DFT results

[DFT (r2SCAN)] Sc2TiO5 (space group Cmcm): ion-clamped dielectric constant = 4.44, lowest optical phonon frequency ω_opt(Γ) = 102 1/cm, maximum zone-center phonon frequency with LO-TO splitting = 861 1/cm, average frequency ω_avg of the polar lattice vibrations = 231 1/cm, minimum principal static dielectric constant ε_s,min = 12.6
[r2SCANh] rhombohedral Ag7HgO24Ta7Zr (space group #146): ion-clamped dielectric constant = 5.36, lowest optical phonon frequency ω_opt(Γ) = 48 1/cm, maximum zone-center phonon frequency with LO-TO splitting = 923 1/cm
[DFT (r2SCAN)] Rb3Bi2SbF12 (space group Pna21): ion-clamped dielectric constant = 2.60, lowest optical phonon frequency ω_opt(Γ) = 27 1/cm, maximum zone-center phonon frequency with LO-TO splitting = 535 1/cm
[DFT (r2SCAN)] trigonal B2F2O7P2 (space group #143): ion-clamped dielectric constant = 2.34, lowest optical phonon frequency ω_opt(Γ) = 125 1/cm, maximum zone-center phonon frequency with LO-TO splitting = 1358 1/cm
[r2SCANh] orthorhombic STe2Zn3 (space group #36): ion-clamped dielectric constant = 6.67, lowest optical phonon frequency ω_opt(Γ) = 50 1/cm, maximum zone-center phonon frequency with LO-TO splitting = 319 1/cm
[r2SCANh] Ti9SiO20 (space group Cmmm): ion-clamped dielectric constant = 6.08, lowest optical phonon frequency ω_opt(Γ) = -72 1/cm, maximum zone-center phonon frequency with LO-TO splitting = 847 1/cm
[DFT (r2SCAN)] Na2Cr3Hf4Si3O24 (space group P1): ion-clamped dielectric constant = 3.34, lowest optic-mode frequency ω_opt,min = 29 1/cm, maximum zone-center phonon frequency with LO-TO splitting = 1118 1/cm, maximum principal value of the hafnium Born effective charge tensor = 7.35 e, greatest of the three principal refractive indices = 1.85
[r2SCANh] orthorhombic hafnium germanate (space group #63): ion-clamped dielectric constant = 3.48, lowest optical phonon frequency ω_opt(Γ) = 80 1/cm, maximum zone-center phonon frequency with LO-TO splitting = 952 1/cm
[hybrid DFT (HSE06)] orthorhombic barium carbonate (space group #59): ion-clamped dielectric constant = 2.93, lowest optical phonon frequency ω_opt(Γ) = 45 1/cm, maximum zone-center phonon frequency with LO-TO splitting = 1578 1/cm
[DFT (r2SCAN)] monoclinic Bi3BrS4 (space group #12): ion-clamped dielectric constant = 6.82, lowest optical phonon frequency ω_opt(Γ) = 6 1/cm, maximum zone-center phonon frequency with LO-TO splitting = 295 1/cm, average frequency ω_avg of the polar lattice vibrations = 9 1/cm
[HSEsol] monoclinic CsCuS4TiZn (space group #3): ion-clamped dielectric constant = 4.25, lowest optical phonon frequency ω_opt(Γ) = 47 1/cm, maximum zone-center phonon frequency with LO-TO splitting = 477 1/cm
[r2SCANh] PbTiO3 (space group R3m): ion-clamped dielectric constant = 6.21, lowest optical phonon frequency ω_opt(Γ) = 57 1/cm, maximum zone-center phonon frequency with LO-TO splitting = 727 1/cm [experiment: PbTiO3 (P4mm): electronic permittivity 6.25]
[r2SCAN+U] WO3 (space group Pbcn): ion-clamped dielectric constant = 5.21, lowest optical phonon frequency ω_opt(Γ) = -28 1/cm, maximum zone-center phonon frequency with LO-TO splitting = 1078 1/cm, static birefringence Δn(0) = 11.14 [experiment: WO3 (P21/c): electronic permittivity 5 (300 K)]
[DFT (r2SCAN)] trigonal Ba9O27SnZr8 (space group #162): ion-clamped dielectric constant = 4.44, lowest optical phonon frequency ω_opt(Γ) = 79 1/cm, maximum zone-center phonon frequency with LO-TO splitting = 781 1/cm, average frequency ω_avg of the polar lattice vibrations = 134 1/cm, minimum principal static dielectric constant ε_s,min = 44.2
[hybrid DFT (HSE06)] chalcopyrite BCuSe2: ion-clamped dielectric constant = 7.71, lowest optical phonon frequency ω_opt(Γ) = 75 1/cm, maximum zone-center phonon frequency with LO-TO splitting = 626 1/cm
[r2SCANh] BiNbO4 (space group Pnna): ion-clamped dielectric constant = 5.23, lowest optical phonon frequency ω_opt(Γ) = 22 1/cm, maximum zone-center phonon frequency with LO-TO splitting = 902 1/cm
[r2SCAN+U] monoclinic Cu3Na5O12Ti4 (space group #12): ion-clamped dielectric constant = 4.76, lowest optical phonon frequency ω_opt(Γ) = 68 1/cm, maximum zone-center phonon frequency with LO-TO splitting = 773 1/cm, wavenumber of the lowest infrared-active vibration = 208 1/cm, static birefringence Δn(0) = 1.94
[r2SCANh] orthorhombic Al3Ga2P3Se3 (space group #26): ion-clamped dielectric constant = 6.74, lowest optical phonon frequency ω_opt(Γ) = 62 1/cm, maximum zone-center phonon frequency with LO-TO splitting = 464 1/cm
[DFT (r2SCAN)] triclinic La2O9Zr3 (space group #2): ion-clamped dielectric constant = 4.66, lowest optical phonon frequency ω_opt(Γ) = 85 1/cm, maximum zone-center phonon frequency with LO-TO splitting = 742 1/cm, average frequency ω_avg of the polar lattice vibrations = 199 1/cm
[HSE06, on the structure from r2SCAN+U] LaGdCuTiO6 (space group P-1): ion-clamped dielectric constant = 4.89
[DFT (r2SCAN)] tetragonal BiIn2S4 (space group #126): ion-clamped dielectric constant = 6.21, lowest optical phonon frequency ω_opt(Γ) = 25 1/cm, maximum zone-center phonon frequency with LO-TO splitting = 351 1/cm, wavenumber of the lowest infrared-active vibration = 36 1/cm, static birefringence Δn(0) = 1.22
[DFT (r2SCAN)] monoclinic alumina (space group #12): ion-clamped dielectric constant = 2.70, lowest optical phonon frequency ω_opt(Γ) = 65 1/cm, maximum zone-center phonon frequency with LO-TO splitting = 1199 1/cm [experiment: Al2O3 (phase not stated): electronic permittivity 3.1 (square of refractive index)]
[B3LYP] trigonal ordered Ga0.5Al0.5N (space group #156): ion-clamped dielectric constant = 4.58, lowest optical phonon frequency ω_opt(Γ) = 197 1/cm, maximum zone-center phonon frequency with LO-TO splitting = 833 1/cm [experiment: Ga0.5Al0.5N (alloy, P63mc): electronic permittivity 4.4 (film, in the basal plane, infrared ellipsometry)]
[HSE06, on the structure from r2SCAN+U] Ca4CrTiV2O12 (space group P-1): ion-clamped dielectric constant = 5.69
[HSEsol] hexagonal MoS3Se3SnTa2 (space group #173): ion-clamped dielectric constant = 12.44, lowest optical phonon frequency ω_opt(Γ) = 31 1/cm, maximum zone-center phonon frequency with LO-TO splitting = 405 1/cm, mean Born effective charge Z* of molybdenum = -3.27 e, greatest of the three principal refractive indices = 3.71
[HSE06, on the structure from r2SCAN] monoclinic Gd2O15W4 (space group #14): ion-clamped dielectric constant = 3.17
[HSE06, on the structure from r2SCAN+U] Cr4Ti5GeO18 (space group P-1): ion-clamped dielectric constant = 5.28
[PBEsol+U, on the structure from r2SCAN+rVV10] monoclinic Mn2S5Sb2 (space group #12): ion-clamped dielectric constant = 15.78
[hybrid DFT (HSE06)] ZrSnN2 (space group R-3m): ion-clamped dielectric constant = 13.92, lowest optical phonon frequency ω_opt(Γ) = -203 1/cm, maximum zone-center phonon frequency with LO-TO splitting = 559 1/cm
[DFT (r2SCAN)] clinopyroxene zinc metasilicate: ion-clamped dielectric constant = 3.05, lowest optical phonon frequency ω_opt(Γ) = 97 1/cm, maximum zone-center phonon frequency with LO-TO splitting = 1125 1/cm
[r2SCANh] TaSbO4 (space group C2/c): ion-clamped dielectric constant = 5.19, lowest optical phonon frequency ω_opt(Γ) = -91 1/cm, maximum zone-center phonon frequency with LO-TO splitting = 797 1/cm
[hybrid DFT (HSE06)] hexagonal LuAP (space group #194): ion-clamped dielectric constant = 3.43, lowest optical phonon frequency ω_opt(Γ) = 84 1/cm, maximum zone-center phonon frequency with LO-TO splitting = 858 1/cm